Mn(BH4)2 (I41/acd): calculated and measured properties

Volume
- calculated, r2SCAN meta-GGA: 8.02 Å³/atom
- experiment: 8.51 Å³/atom (295 K, diffraction)